Simulation summary

Crystal & Space group & Method & Remark & Result & lab value \\
\hline
AgZn$_{2}$InS$_{4}$ & P$\bar{3}$m1 & r2SCANh & - & computed direct gap E$_{g}$^dir 1.19 eV; density 4.84 g/cm^3; ΔE vs. competing phases 35 meV/atom & - \\
SiAs2S5 & P21/c & r2SCAN+rVV10 & - & mean atomic volume 24.0 Å^3/atom & - \\
CoTa2O7 & C2/m & HSE06+D3 & - & mean atomic volume 12.4 Å^3/atom & - \\
LaMg$_{3}$N$_{3}$ & P$\bar{6}$m2 & r2SCAN meta-GGA & - & ΔH$_{f}$ -0.84 eV/atom & - \\
ZnV$_{2}$O$_{4}$ & I4$_{1}$/a & r2SCAN+U & - & mean atomic volume 10.6 Å^3/atom & ZnV2O4 (Fd-3m): volume = 10.62 Å³/atom (diffraction) \\
LiFeAlH$_{6}$ & R3 & RPA on RPBE's orbitals, for r2SCAN's lowest face & - & γ$_{RPA}$ 0.66 J/m2 & - \\
Cs2Ag4CdFe6F26 & R-3m & HSE06 hybrid DFT & - & computed direct gap E$_{g}$^dir 1.86 eV & - \\
Nb$_{6}$InBi & Pm$\bar{3}$ & r2SCAN+rVV10 & - & mean atomic volume 18.8 Å^3/atom & - \\
Ba$_{2}$Sr$_{6}$Ti$_{5}$Re$_{3}$O$_{24}$ & Cmm2 & r2SCAN+U & the magnetic order is undecided & highest magnetic moment on any atom 1.18 μ_B; J$_{s}$ 0.07 T; magnitude of the spin polarization at the Fermi level 22 %; lowest energy among non-FM spin configurations, referenced to FM -126 meV per magnetic atom & - \\
Pt3S2 & Pnnm & DFT (PBEsol) & - & net spin moment 0.00 μB/atom & - \\
Fe$_{3}$O$_{4}$ & Pmma & r2SCANh & - & mean atomic volume 10.7 Å^3/atom & Fe3O4 (Fd-3m): volume = 10.57 Å³/atom (diffraction) \\
Mo$_{3}$BN$_{5}$ & P$\bar{1}$ & r2SCAN meta-GGA & - & ΔH$_{f}$ -0.69 eV/atom & - \\
Fe$_{7}$Al & Pm$\bar{3}$ & r2SCAN meta-GGA & - & net spin moment 2.25 μB/atom & - \\
BaGe2NbN5 & P212121 & r2SCAN meta-GGA & - & ΔH$_{f}$ -0.61 eV/atom & - \\
ZnBeSe$_{2}$ & I$\bar{4}$2d & r2SCAN+rVV10 & - & density 4.93 g/cm^3; ΔE vs. competing phases 9 meV/atom; E$_{coh}$ 3.62 eV/atom & - \\
BiI2F & P-3m1 & r2SCAN+rVV10 & - & net spin moment 0.00 μB/atom & - \\